With r2SCAN, we obtain for Al1 Ti3 [Pm-3n, No. 223] a bulk modulus of 111 GPa. When Al1 Ti3 (P63/mmc) is measured, the bulk modulus is 113 GPa.
Calculations on As2 Cs2 K3 Ni1 [P63/mmc, No. 194] with HSE06 yield a calculated band gap of 0.71 eV.
With r2SCAN, we obtain for Ca2GaSn [P21/m] a unscreened plasma energy of free electrons of 2.67 eV, a least unscreened plasma energy over polarisations of 1.50 eV, a lowest plasmon of 12.40 eV, a sunlight absorbed by an opaque piece of 55 %, a daylight through a 10 nm film of 26 % and a width of hyperbolic range of 0.31 eV.
With r2SCAN, we obtain for Cs1 O8 S2 Sb1 [P212121, No. 19] an electrons per atom (filled shells, Cs 5p) of 6.0, a band centre from the valence band top (filled shells, Cs 5p) of -5.40 eV, an electrons per atom (filled shells, Sb 5s) of 1.7, a band centre from the valence band top (filled shells, Sb 5s) of -5.71 eV, an electrons per atom (filled shells, Sb 5p) of 1.4 and a band centre from the valence band top (filled shells, Sb 5p) of -4.48 eV.
Calculations on C8H13NO2 [P21] with r²SCAN+rVV10 shifted to the HSE06 gap yield a refractive index at 589 nm (at 43° from c) of 1.53, a refractive index at 589 nm (along b) of 1.62 and a refractive index at 589 nm (at 36° from a) of 1.67.
With r²SCAN shifted to the HSE06 gap, we obtain for Na2InCrSe4 [P2/m] a calculated onset above band gap of 0.44 eV, an onset of direct absorption at 10 per μm of 2.44 eV, a direct absorption at 589 nm of 1.3 per μm and an efficiency of an ideal solar cell 0.5 μm thick by direct absorption of 16.7 %.
Calculations on La2CoAu [Amm2] with r2SCAN yield a volume of 24.9 Å³/atom.
With r2SCAN, we obtain for wurtz-kesterite Ag2FeSiS4 a hole mass (along b) of 3.5 m_e, a hole mass (at 4° from the normal to the bc plane) of 15 m_e and a hole mass (at 4° from c) of 21 m_e.
With r2SCAN, we obtain for ordered Mg7Ga0.5Al0.5 [P-6m2, No. 187] a unscreened plasma energy of free electrons of 5.88 eV, a least unscreened plasma energy over polarisations of 5.75 eV, a lowest plasmon of 11.50 eV, a plasmonic quality −ε1/ε2 at 633 nm of 2.6, a sunlight absorbed by an opaque piece of 12 % and a daylight through a 10 nm film of 20 %.
With r²SCAN+rVV10, we obtain for Ba5 Sr1 Te6 [C2/m, No. 12] a bulk modulus of 33 GPa.
With r²SCAN+rVV10, we obtain for In1 K2 Se4 Tl1 [I-4, No. 82] an electron mass (in the ab plane) of 0.35 m_e and an electron mass (along c) of 0.34 m_e.
Calculations on Lu1 O4 Y1 [Cm, No. 8] with r2SCAN yield an elastic constant (C44) of 88.2 GPa, an elastic constant (C55) of 99.2 GPa, an elastic constant (C66) of 74.9 GPa, an elastic constant (C15) of -48.1 GPa, an elastic constant (C25) of 17.2 GPa and an elastic constant (C35) of 8.5 GPa.